Computed values

## skutterudite rhodium triarsenide
r2SCAN0 results
theoretical band gap: 0.72 eV

## Ni2Mo3O8 (space group P63mc)
PBE+U results
spin moment of Ni: 1.71 μB
experiment: ordered moment 1.1 μB (hexagonal, polar honeycomb M2Mo3O8 type, single crystal, for Ni, 2 K, single-crystal neutron diffraction)

## triclinic AgBiP$_{2}$S$_{6}$ (space group P-1, triclinic)
RPBE results
remark: it relaxed far from the starting structure
formation energy: -0.24 eV/atom

## spinel CdCr2Se4 (space group Fd-3m)
PBE0 results
remark: of the electrons alone, at long wavelengths
refractive index: 2.92
birefringence: 0.000
experiment: refractive index 3.02 (spinel, 298 K)

## orthorhombic RbCu$_{2}$VS$_{4}$ (space group Ama2, orthorhombic)
vdW-DF-cx results
formation energy: -0.86 eV/atom

## Li2ZnSnSe4 (space group Pc)
LDA results
lattice constant a: 6.596 Å
lattice constant b: 6.930 Å
lattice constant c: 10.502 Å
cell angle β: 128.87 degrees
experiment: a = 6.685, b = 7.03 Å (single crystal, 296 K, single-crystal X-ray diffraction, on the paper's own axes)

## tetragonal mercury monochloride (HgCl) (space group I4/mmm, tetragonal)
r2SCAN+D4 results
volume: 27.4 Å³/atom
experiment: volume 27.35 Å³/atom (diffraction)

## cubic cobaltosic oxide (Co$_{3}$O$_{4}$) (space group Fd-3m, cubic)
BEEF-vdW results
lattice constant a: 8.163 Å
experiment: a = 8.083 Å (normal spinel, powder XRD)

## A15 V$_{3}$Ir
OFR2 results
volume: 13.3 Å³/atom
experiment: volume 13.70 Å³/atom (diffraction)

## monoclinic K$_{2}$CuIn$_{3}$Se$_{6}$ (space group C2/c, monoclinic)
PBE results
lattice constant a: 11.677 Å
lattice constant b: 11.695 Å
lattice constant c: 21.790 Å
cell angle β: 97.89 degrees

## alpha-dicobalt silicate
B3LYP results
theoretical least direct gap: 4.05 eV

## klockmannite cupric selenide (space group P6$_{3}$/mmc, hexagonal)
MACE-MPA-0 (a learned potential that was trained on PBE), at its own relaxed structure and not DFT's results
formation energy: -0.14 eV/atom
experiment: formation enthalpy -39.5 kJ/mol (powder, 298.15 K, calorimetry)

## rock-salt burnt lime (space group Fm-3m, cubic)
optB88-vdW results
TO phonon at Γ: 279 cm⁻¹
experiment: zone-centre TO phonon 300 cm⁻¹ (infrared)

## C15 LuRh$_{2}$ (space group Fd-3m, cubic)
BEEF-vdW, with its ensemble's spread results
formation energy: -0.72 eV/atom

## trigonal Zn$_{3}$In$_{2}$S$_{6}$ (space group P3m1, trigonal)
r2SCAN0 results
lattice constant a: 3.876 Å
lattice constant c: 18.124 Å
experiment: a = 3.87, c = 18.9 Å (diffraction)

## rock-salt rubidium chloride (space group Fm-3m, cubic)
optB86b-vdW results
longitudinal speed of sound: 3.19 km/s
transverse speed of sound: 1.72 km/s
Debye temperature: 163 K
experiment: longitudinal speed of sound 3.068 km/s (rock salt, 300 K, Hill average of single-crystal elastic constants, resonance), transverse speed of sound 1.643 km/s (rock salt, 295 K, Hill average from single-crystal stiffnesses, ultrasonic pulse), Debye temperature 168.8 K

## antifluorite dimagnesium plumbide, based on the r2SCAN crystal structure
CAM-B3LYP results
theoretical least direct gap: 2.73 eV

## thenardite-type cadmium orthosilicate
SCAN results
bulk modulus: 130 GPa
experiment: bulk modulus 119.2 GPa (single crystal, 298 K, single-crystal X-ray diffraction in a diamond-anvil cell to 9.51 GPa)

## hexagonal Co$_{2}$Al$_{5}$ (space group P6$_{3}$/mmc, hexagonal)
rev-vdW-DF2 results
formation energy: -0.47 eV/atom
experiment: formation enthalpy -294 kJ/mol (ε)

## K2NiF4-type distrontium titanate
PBE+D3 results
remark: the highest of several in any direction
LO phonon at Γ: 718 cm⁻¹

## diamond-cubic germanium
PBE+D3 results
volume: 23.1 Å³/atom
experiment: volume 22.64 Å³/atom (298 K, diffraction)

## scheelite-type lithium gadolinium tetrafluoride, based on the r2SCAN crystal structure
r2SCAN with independent particles and r2SCAN's gap, at 589 nm results
refractive index: 1.57
birefringence: 0.0187

## orthorhombic terbium manganite
HSEsol results
lattice constant a: 5.823 Å
lattice constant b: 7.269 Å
lattice constant c: 5.231 Å
experiment: a = 5.302, b = 5.856, c = 7.4 Å (orthorhombic distorted perovskite, 300 K, Pbnm setting, powder neutron diffraction, on the paper's own axes)

## NaTl-type LiIn
r2SCAN results
lattice constant a: 6.827 Å
experiment: a = 6.786 Å

## rock-salt stannous telluride (space group Fm-3m, cubic)
HSEsol results
elastic constant C33: 142 GPa
elastic constant C44: 18.3 GPa
elastic constant C66: 18.3 GPa
experiment: C44 9.69 GPa (298 K)

## orthorhombic neodymium scandium oxide (NdScO$_{3}$) (space group Pnma, orthorhombic)
r2SCANh results
elastic constant C33: 300 GPa
elastic constant C44: 92.5 GPa
elastic constant C66: 110 GPa

## cubic strontium metagermanate (SrGeO$_{3}$) (space group Pm-3m, cubic)
PBE0 results
volume: 10.9 Å³/atom
experiment: SrGeO3 (C2/c): volume 15.91 Å³/atom (293 K, diffraction)

## monoclinic Tl$_{2}$Hg$_{3}$Te$_{4}$ (space group C2/c, monoclinic)
r2SCAN+D4 results
formation energy: -0.26 eV/atom

## Ba(N3)2 (space group P21/m)
LDA results
static dielectric constant: 6.8
experiment: static permittivity 7.7

## hcp holmium
optB88-vdW results
remark: 4f moments left out
spin moment of Ho: 0.00 μB
experiment: ordered moment 9.7 μB (for Ho, approximate, conical structure, neutron diffraction)

## rhombohedral dithallium oxide (Tl$_{2}$O) (space group R-3m, rhombohedral)
rev-vdW-DF2 results
formation energy: -0.64 eV/atom
experiment: formation enthalpy -178.7 kJ/mol (298 K)

## tetragonal terbium(III) phosphate
optB86b-vdW results
remark: 4f levels left out
theoretical band gap: 6.01 eV